crystal; space group; case; theory; remark; result; experimental value
PbSi₄C₄Sn; P3m1; +2.4% biaxial strain in the (0001) plane, other dimensions held; DFT (LDA); -; "near-Fermi-level density of states (DOS, window half-width ≈ 0.2 eV) 0.180 states/eV per atom; strain energy Es 18.42 meV per atom; average in-plane stress (tensile positive) 8.221 GPa"; -
PbTiN2; P4/nmm; -; DFT-r2SCAN; -; volume 14 Å³ per atom; -
Na2SrSnO4; P-6m2; +1.6% uniaxial strain along [0001]; DFT-PBE; -; "strain energy Es 1.320 meV per atom; axial stress under uniaxial loading (tensile positive) 1.709 GPa"; -
AlGa₃Sb₂As₂; Pmm2; +3% biaxial strain in the (100) plane, other dimensions held; DFT-PBE; -; calculated band gap Eg 0.0 eV; -
ScIn2AlN4; P-42m; -; DFT-PBE; -; calculated band gap Eg 1.4 eV; -
cadmium zinc telluride (CdZn₂Te₃); P3m1; -; Stillinger-Weber (force field); -; "Voigt–Reuss–Hill shear modulus 20.58 GPa; aggregate Young's modulus Y (VRH) 54.26 GPa; C11 84.86 GPa; C12 37.83 GPa; C13 32.15 GPa; C33 75.57 GPa"; -
thallium bismuth chromium oxide (TlBiCr₂O₆); Pmm2; -; DFT-r2SCAN; -; "crystal density 7.870 g cm⁻³; mean nearest-neighbour distance 1.967 Å; lattice parameter along the a axis 3.589 Å; b 7.607 Å; lattice constant c 4.740 Å; average nearest-neighbor distance at the 6-coordinate Cr site 2.083 Å"; -
lanthanum oxyselenide; P-3m1; -2% uniaxial strain along [0001]; DFT-PBEsol; -; electron band mass 0.84 m_e; -
ruthenium cobalt chloride (RuCoCl₆); -; 2D sheet; DFT-PBEsol; -; net magnetic moment μ 0.1 μ_B/atom; -
Bi2Te3-type indium sesquitelluride; R-3m; -1.2% biaxial strain in the (0001) plane; PBE+D3(BJ); -; "lattice parameter along the a axis 4.234 Å; lattice constant c 28.62 Å; crystal density 6.865 g cm⁻³; mean nearest-neighbour distance 2.938 Å; shortest Te–neighbor distance in the first coordination shell 2.894 Å; longest center-to-vertex distance in the Te coordination polyhedron 3.116 Å"; "In2Te3 (tetradymite type, R-3m): a = 4.27, c = 29.65 Å (high-pressure phase); unstrained In2Te3 (F-43m): density 5.8 g/cm³"
InBO3; Pmmn; -; MACE-MPA-0 (machine-learned potential); -; lowest Γ-point phonon frequency excluding acoustic modes (imaginary reported as negative) 56.53 cm⁻¹; -
AlIn3O6; R3; -; SevenNet-0+D3(BJ) (machine-learned potential); -; volume 12 Å³ per atom; -
Hf₄S₄SeTe₃; R3m; -; PET-MAD-S 1.6 (machine-learned potential); without LO-TO splitting; highest Γ-point phonon frequency 320 cm⁻¹; -
MnSrOS; Pmmm; -; DFT-PBE; -; volume 20 Å³ per atom; -
Au2Pb; Fd-3m; -; revPBE; without LO-TO splitting; highest Γ-point phonon frequency 162 cm⁻¹; -
indium thallium selenide (InTlSe₂); I4/mcm; -; DFT (LDA); -; volume 25 Å³ per atom; volume 27.90 Å³/atom (diffraction)